First-principles data

Within r²SCAN, CGeNbZr (No. 164) is found to have a mean atoms-in-molecules (AIM) charge on Zr of 1.66 e, a mean atoms-in-molecules (AIM) charge on Nb of 1.38 e, a mean atoms-in-molecules (AIM) charge on Ge of -1.03 e and a mean atoms-in-molecules (AIM) charge on C of -2.01 e.
Within r²SCAN + SOC, As2RhSi3 (No. 1) is found to have a valence-band spin splitting of 19 meV and a spin splitting of the conduction band of 10 meV.
Within HSE06, Mn2PdS4 (No. 227) is found to have a calculated VBM–CBM gap of 0.0 eV.
CuFeO6Te (No. 102) was studied in r²SCAN+U shifted to the HSE06 gap, where its static index of refraction (electronic only) equals 2.66, its optical dielectric constant equals 7.09, its optical constant n at 589 nm equals 3.03, its optical anisotropy Δn in the long-wavelength limit equals 0.069, its birefringence at a wavelength of 589 nm equals 0.536 and its optical absorption edge at 1 μm⁻¹ (direct transitions only) equals 1.78 eV.
Within r²SCAN, Pd8Sb2As (C2/m) is found to have an E_f of -0.4 eV atom⁻¹.
Ag2ZnP2O7 (P42/mnm) was studied in HSE06, where its calculated VBM–CBM gap equals 4.0 eV.
Fe2Si2Tm (No. 139) was studied in r²SCAN, where its B0 equals 134 GPa.
Fr3H7Mg2 (No. 139) was studied in r²SCAN + SOC, where its valence-band spin splitting equals 0.00 meV, its coefficient α of the SOC-induced valence-band spin splitting equals 0.00 eV Å, its spin splitting of the conduction band equals 0.00 meV and its conduction-band spin-splitting coefficient α equals 0.00 eV Å.
AlBaCuPd (No. 160) was studied in r²SCAN, where its Al 3p orbital occupancy per atom equals 2.6 and its occupied Al 3p band center relative to the Fermi level equals -2.54 eV.
Within HSE06, C24H26N8 (No. 2) is found to have a calculated VBM–CBM gap of 3.7 eV.
Within r²SCAN, BaPd2F11 (I4/mcm) is found to have a B0 of 40 GPa.
CaLa3P4 (No. 221) was studied in r²SCAN+rVV10, where its B0 equals 71 GPa.
Rb2MgZnCl6 (R-3m) was studied in r²SCAN+rVV10, where its basal-plane hole effective mass equals 2.2 m₀ and its effective hole mass along the crystallographic c axis equals 4.8 m₀.
Within r²SCAN, the 119Sn Mössbauer spectrum of Y4Ag3Sn (I4/mmm) is found to have a Sn Mössbauer isomer shift with respect to CaSnO3 or SnO2 of 1.84 mm/s, a Sn quadrupole splitting of 0.18 mm/s, a tin electric field gradient (Vzz) of -2.18 ×10²¹ V/m² and an asymmetry parameter of the electric field gradient at Sn of 0.00.
Within r²SCAN+rVV10, AuBaSe3Y (No. 12) is found to have a mean atoms-in-molecules (AIM) charge on Ba of 1.43 e, a mean atoms-in-molecules (AIM) charge on Y of 1.96 e, a mean atoms-in-molecules (AIM) charge on Au of -0.10 e and a mean atoms-in-molecules (AIM) charge on Se of -1.10 e.
I6InTl2U (No. 146) was studied in r²SCAN+U, where its net magnetic moment μ equals 0.3 μB per atom.
Within r²SCAN + SOC, C3H6K2N10O4 (No. 2) is found to have a valence-band spin splitting of 0.00 meV, a coefficient α of the SOC-induced valence-band spin splitting of 0.00 eV Å, a spin splitting of the conduction band of 0.00 meV and a conduction-band spin-splitting coefficient α of 0.00 eV Å.
Ca3Pd4Y3 (No. 38) was studied in r²SCAN, where its Ca-3d N(EF) per eV per Ca atom equals 0.47, its Y-4d N(EF) per eV per Y atom equals 0.97 and its Pd-4d N(EF) per eV per Pd atom equals 0.11.
BaCu2SSe3Sn (No. 1) was studied in r²SCAN+rVV10, where its calculated direct band gap with SOC equals 0.98 eV. Experimentally, BaCu2SSe3Sn (P31) has a band gap of 1.55 eV.
Within r²SCAN+U, Al2FeO4 (No. 1) is found to have a mean atomic volume of 10 Å^3/atom. As measured, Al2FeO4 (Fd-3m) has a volume of 9.69 Å³/atom (diffraction).
Within r²SCAN, CsF4Nd (No. 123) is found to have an electron density-of-states effective mass of 0.96 m₀, a 300 K effective density of conduction-band states NC of 2.4e+19 cm⁻³, a spacing of the two lowest CBs of 1.19 eV, a hole effective mass of 3.8 m₀, a hole density-of-states effective mass of 5.7 m₀ and an effective density of states at the valence band edge at 300 K of 3.5e+20 cm⁻³.
V6SiC3 (P21/m) was studied in r²SCAN, where its silicon electric field gradient (Vzz) equals 3.24 ×10²¹ V/m² and its asymmetry parameter of the electric field gradient at Si equals 0.54.
Mg6PtBi2 (P-62m) was studied in r²SCAN, where its N(EF) with SOC equals 0.46 per eV per atom.
Within r²SCAN, As2Cs3LaO8 (No. 164) is found to have a band gap Eg neglecting spin-orbit coupling (r2SCAN) of 4.87 eV.